Compound; Space group; Case; experimental value; Functional; Remark; Result
brucite MgH2O2; P-3m1; -; -; PBE+D3(BJ); -; lowest optical phonon frequency at Γ (imaginary shown as negative) 284.3 cm-1
spinel CdIn2O4; -; under biaxial strain of +1.6% in the (001) plane; -; PBE; -; "energy relative to the unstrained structure 2.843 meV/atom; average in-plane stress (σxx + σyy)/2 (tensile > 0) 2.068 GPa"
Ag1 O3 W1; Pm-3m; -; -; PBEsol; without LO-TO splitting; highest-frequency Γ mode without LO–TO splitting 640 cm-1
CsCl-type CoAl; -; [111] axis strained by +2%, remaining dimensions unchanged; -; RPBE; -; "DOS within ~0.2 eV of EF 0.482 states/eV per atom; average Fermi velocity 2.879 10⁵ m/s; energy relative to the unstrained structure 4.907 meV/atom; stress along the uniaxial loading direction (positive for tension) 6.424 GPa"
ilmenite-type LiNbO3; R-3; -; highest zone-centre phonon 738 cm⁻¹ (powder, Raman scattering); PET-OMAD-S (machine-learned potential); without LO-TO splitting; highest-frequency Γ mode without LO–TO splitting 756 cm-1
Cd2 Cs1 K1 N4 Y2; I-42m; under biaxial strain of +0.8% in the (001) plane; -; r²SCAN+rVV10; -; CBM effective mass 0.25 m₀
Al1 O4 V1; P-42_1m; at 16 gigapascals; -; PBEsol; -; volumetric strain -7.811 %
Te2 W1; -; 2D slab; -; PBE; -; work function Φ 4.4 eV
In2 S4 Zn1; -; 2D slab, +1.2% equibiaxial in-plane strain; -; PBE; -; lowest optical phonon frequency at Γ (imaginary shown as negative) 21.40 cm-1
Ag2 H1 I1 O1; Pnma; -; -; SevenNet-l3i5 (machine-learned potential); -; "arithmetic mean of the Voigt and Reuss shear moduli 5.26 GPa; isotropic Young's modulus in the Voigt–Reuss–Hill (VRH) scheme 14.17 GPa; Voigt-Reuss-Hill Poisson ratio ν_VRH 0.347; longitudinal sound velocity vl (polycrystalline) 2.127 km/s; vt (polycrystal) 1.029 km/s; Debye temperature ΘD from the average sound velocity 119.3 K"
In; Pm-3m; -; In (I4/mmm): volume 26.02 Å³/atom (diffraction); LDA; -; volume 26 A^3/atom
Al4 Mg1 O8 Zn1; F-43m; at 10 gigapascals; -; PBE; doubtful; directionally averaged hole effective mass (harmonic mean) 1.100 m₀
Ag1 In1 Te2; P-4m2; -; Ag1 In1 Te2 (chalcopyrite, I-42d): density 6.12 g/cm³ (X-ray); PBE; -; "a-axis lattice constant 4.592 Å; c lattice constant 6.588 Å; crystal density 5.714 g/cc; mean NN distance 2.809 Å; shortest bond length from In to its first coordination sphere 2.859 Å; longest In bond length in the first coordination shell 2.859 Å"
Bi1 Ni1 Y1; F-43m; at the lattice parameters of YPtBi; -; PBE; -; "Voigt-Reuss-Hill Poisson ratio ν_VRH 0.221; longitudinal sound velocity vl (polycrystalline) 3.386 km/s; vt (polycrystal) 2.026 km/s; Debye temperature ΘD from the average sound velocity 226.7 K"
Ba2Bi2O5; P21/c; -2.4% biaxial strain in the (001) plane; -; r2SCAN; -; volume 18 A^3/atom
K2 O3 Pb1 Sn1; C2; under biaxial strain of +1% in the (001) plane; -; PBEsol; -; "energy relative to the unstrained structure 0.440 meV/atom; average in-plane stress (σxx + σyy)/2 (tensile > 0) 0.497 GPa"
Cl1 N1 Zr2; P-6m2; under biaxial strain of +1.2% in the (0001) plane; -; MS2; -; "DOS within ~0.2 eV of EF 0.397 states/eV per atom; average Fermi velocity 3.935 10⁵ m/s"
cubic perovskite KNbO3; -; -; KNbO3 (P4mm): volume 12.98 Å³/atom (diffraction); vdW-DF-C09; -; volume 13 A^3/atom
ZrTiNi2Si4; Pm; +3% biaxial strain in the (010) plane; -; LDA; -; volume 14 A^3/atom
Na2 Nb1 O6 Ta1; P4/mmm; under +3.38% shear between [001] and [100]; -; PBEsol; -; computed Eg (direct) 1.982 eV
24R-SiC; -; at 4 gigapascals; SiC (phase not stated) at ambient pressure: hole mass 1 m_e; PBE; -; directionally averaged hole effective mass (harmonic mean) 0.623 m₀
InGaP2; P3m1; -; -; PBEsol; doubtful: it includes the strain energy of another functional's geometry; E_f -0.3 eV atom⁻¹
B1 Li1 O2; P2_1/c; uniaxial strain ε = -1.5% along [001]; unstrained B1 Li1 O2 (P21/c): optical gap 7.56 eV (vacuum-UV transmission cutoff); PBEsol; -; computed energy band gap 5.6 eV
Mo1 Se4 W1; -; 2D slab; -; HSE06; -; computed energy band gap 2.1 eV
Al1 B2 Ga1 N4; P-6m2; -; -; rev-vdW-DF2; -; E_f -0.3 eV atom⁻¹
MoPt2-type VNi2; -; uniaxial strain ε = -1% along [100]; -; WC; -; "DOS within ~0.2 eV of EF 0.841 states/eV per atom; average Fermi velocity 3.576 10⁵ m/s"
As1 Ga1 In3 Sb3; Pmm2; -; -; r2SCAN; -; "a-axis lattice constant 4.480 Å; b-axis lattice constant 4.503 Å; c lattice constant 12.67 Å; crystal density 5.550 g/cc; mean NN distance 2.721 Å; shortest bond length from Sb to its first coordination sphere 2.683 Å"
B3 Ru2; P6_3/mmc; -; volume 9.36 Å³/atom (diffraction); PBE; -; volume 9 A^3/atom
Ag1 Li1 S1; F-43m; -; -; MS2; -; bulk modulus B 58 GPa
K4CdP2; R-3m; +1.6% uniaxial strain along [11-20]; -; r2SCAN; -; "energy relative to the unstrained structure 0.749 meV/atom; stress along the uniaxial loading direction (positive for tension) 0.413 GPa"
Na1 Pb3; Pm-3m; -; band gap 0 eV (cubic, a metal, no gap); PBE; -; computed energy band gap 0.0 eV
BeBr2; Ibam; -2.4% uniaxial strain along [001]; unstrained BeBr2 (Ibam): highest zone-centre phonon 585 cm⁻¹ (powder, Raman spectroscopy); PBE+D3(BJ); without LO-TO splitting; highest-frequency Γ mode without LO–TO splitting 600 cm-1